Computed values

With HSE06, we obtain for rhombohedral VCu3O3Te (R3m, No. 160) a calculated direct gap Eg,dir of 2.941 eV. Calculations on orthorhombic Sc2S2Te (Immm, No. 71) (+4.5% biaxial (100) strain at constant perpendicular cell length) with PBEsol yield a calculated direct gap Eg,dir of 1.125 eV. Calculations on orthorhombic GaS (Pnnm, No. 58) with HSE06 yield a calculated direct gap Eg,dir of 2.922 eV. In the lab, GaS (P63/mmc) shows a smallest direct gap of 2.92 eV (modulated reflectance at room temperature). Calculations on tetragonal ordered CdS0.5Te0.5 (P-4m2, No. 115) (uniaxial strain ε = +3.6% along [100]) with HSE06 yield a calculated direct gap Eg,dir of 1.310 eV. Calculations on epsilon-InSe (P-6m2, No. 187) with PBEsol+D3 yield a calculated direct gap Eg,dir of 0.298 eV. In experiments on InSe (P-6m2), the band gap is 1.31 eV (4 K, near-band-edge photoluminescence peak). With HSE06, we obtain for cubic ordered Hf0.75Ti0.25RhP (P-43m, No. 215) (constrained to the Hf3TiRh4As4 lattice) a calculated direct gap Eg,dir of 1.413 eV. Calculations on monoclinic Hg3SSe2 (C2/c, No. 15) with r²SCAN yield a calculated direct gap Eg,dir of 1.618 eV. With optB86b-vdW, we obtain for monoclinic ordered BiSbS0.5Se0.5Te2 (Cm, No. 8) (uniaxial strain ε = -2% along [001]) a calculated direct gap Eg,dir of 0.493 eV. With HSE06, we obtain for tetragonal Al3AgSb2Te2 (P-4m2, No. 115) a calculated direct gap Eg,dir of 1.559 eV. Calculations on ScInN2 (R3m) (-1% biaxial strain in the (0001) plane) with r²SCAN yield a calculated direct gap Eg,dir of 1.697 eV. With HSE06, we obtain for tetragonal GeC (P42/mnm, No. 136) (constrained to the SiC lattice) a calculated direct gap Eg,dir of 3.525 eV. With DD-RSH-CAM, we obtain for CaWO4 (P2/c) a calculated direct gap Eg,dir of 6.362 eV. With mBJ, we obtain for tetragonal Ga2Pb3O6 (I4/mmm, No. 139) a calculated direct gap Eg,dir of 2.584 eV. Calculations on orthorhombic tridymite (SiO2) (C2221, No. 20) (-0.5% (001) biaxial strain) with PBEsol+D3(BJ) yield a calculated direct gap Eg,dir of 5.676 eV. Measurements on unstrained SiO2 (P42/mnm) find an optical gap of 8.75 eV (single crystal, 290 K, optical absorption threshold). With PBE0@PBE, we obtain for zinc-blende AlAs (at 3 GPa) a calculated direct gap Eg,dir of 3.780 eV. As measured, AlAs (zincblende, F-43m) at ambient pressure has a smallest direct gap of 2.95 eV (300 K). With GW (G0W0@PBE), we obtain for CsYHgBr6 (P312) (at 2 GPa) a calculated direct gap Eg,dir of 3.559 eV. Calculations on rhombohedral Al2HgSe2 (R-3m, No. 166) (constrained to the HgGa2Se2 lattice) with MN15 yield a calculated direct gap Eg,dir of 3.607 eV. With HSE06, we obtain for rhombohedral Sn3Ti2C5 (R3m, No. 160) a calculated direct gap Eg,dir of 2.390 eV. Calculations on In3BN3P (P3m1) (+1% biaxial strain in the (11-20) plane) with HISS yield a calculated direct gap Eg,dir of 0.544 eV, a strain energy Es of 2.992 meV per atom and a direction-averaged in-plane stress σip (positive for tension) of 3.272 GPa. Calculations on rhombohedral SnPbAg2Cl6 (R3, No. 146) with AK13 yield a calculated direct gap Eg,dir of 3.850 eV. Calculations on tetragonal KHCl2 (I4/mcm, No. 140) (constrained to the KHBr2 lattice) with HLE17 yield a calculated direct gap Eg,dir of 6.785 eV. Calculations on rhombohedral ordered In0.2Al0.8As0.8Sb0.2 (R3m, No. 160) (constrained to the InAl4P4Sb lattice) with HSE06 yield a calculated direct gap Eg,dir of 1.743 eV. With GW (G0W0@HSE06), we obtain for Ag2InGaTe4 (I-4) (at 4 GPa) a calculated direct gap Eg,dir of 1.591 eV. In experiments on AgGa0.5In0.5Te2 (alloy, I-42d), the band gap is 1.16 eV (film, 295 K, optical absorption edge). Calculations on CaSc2SnO6 (R3) with r²SCAN yield a calculated direct gap Eg,dir of 4.418 eV.